Simulation summary

With r2SCAN, we obtain for LaRhGa$_4$ [Cmcm] a r2SCAN square-wire resistivity ρ (w = 8 nm, T = 300 K, any SOC correction included) of 26.4 μΩ-cm, a Drude momentum relaxation time of electrons at 300 K in r2SCAN, with any spin-orbit coupling correction included of 9.2 fs, a Ziman resistivity ρ$_e$-ph at T = 77 K (r²SCAN plus SOC correction, if any) of 5.46 μΩ-cm, a ħω_p (r²SCAN) of 4.40 eV, a d ln ρ$_e$-ph/dT at T = 300 K (r2SCAN, SOC-corrected where applicable) of 0.348 % per K and a ratio of worst-direction to best-direction resistivity in r2SCAN, after any SOC correction of 3.27.
Calculations on stibnite (antimony sulfide) with r²SCAN+rVV10 yield a volume of 25 Å^3/atom. In experiments on it, the volume is 24.41 Å³/atom (diffraction).
With AMSET without the carriers' screening of phonons (r²SCAN's bands fitted to HSE06's, with spin-orbit coupling), we obtain for scheelite-type zirconium germanate an electron mobility at 900 K (AMSET) of 2 cm² V⁻¹ s⁻¹, an AMSET power factor at 900 K and optimal electron doping of 6.4 μW/(cm K²), an AMSET thermopower at n = 10¹⁹ cm⁻³ and T = 900 K of -537 μV/K, a ZT at optimal n-type doping (T = 900 K, assumed κ$_L$) of 0.51, an AMSET electron mobility along the second-best axis at 900 K of 3 cm² V⁻¹ s⁻¹ and a 1/τ$_{POP}$ (electrons, pure crystal, 900 K) of 461.9 per ps.
With r2SCAN, we obtain for Ba3Ga3TaSi2O14 [P321] an ε$_{elec}$ from r2SCAN of 3.31.
Calculations on Mg$_2$HgCdS$_4$ [I-42m] with r²SCAN+rVV10 with independent particles and HSE06's gap, where absorption reaches 1 per μm yield a threshold energy hν for an absorption coefficient of 1 per micron of 2.65 eV.
With Ziman's formula (on r²SCAN's electron-phonon coupling, with PBEsol's spin-orbit correction), we obtain for TiTa$_2$AlC$_2$ [P6$_3$/mmc] a temperature coefficient of resistivity (TCR) due to electron-phonon scattering at 300 K of 0.454 % per K.
With r2SCAN, we obtain for La2SbS5 [Pbam] a magnetic moment per atom of 0.0 μB per atom.
Calculations on Ba$_2$PrSbO$_6$ [R-3] with r2SCAN yield a volume of 16 Å^3/atom.
Calculations on the (100) surface of Gd3MgO [Pm-3m] with r2SCAN yield a γ$_{surf}$ of 1.0 J/m2.
With r2SCAN, we obtain for La$_5$AlTe$_4$(110) surface [I4/m] an E$_{vac}$ − E$_F$ of 2.9 eV.
Calculations on La$_2$PtAl$_6$Ge$_4$ [R-3m] with r²SCAN, for the best-conducting or the mean polarisation (remark: above a zero of ε1 at 0.84 eV that is too damped to count) yield a ħω_p of the lowest plasmon (most conductive polarisation or polarisation average) of 14.91 eV.
With r²SCANh, we obtain for TmAgS$_2$ [I4$_1$md] (remark: 4f levels left out) a computed direct band gap of 3.26 eV and a computed energy gap including spin-orbit interaction of 1.93 eV.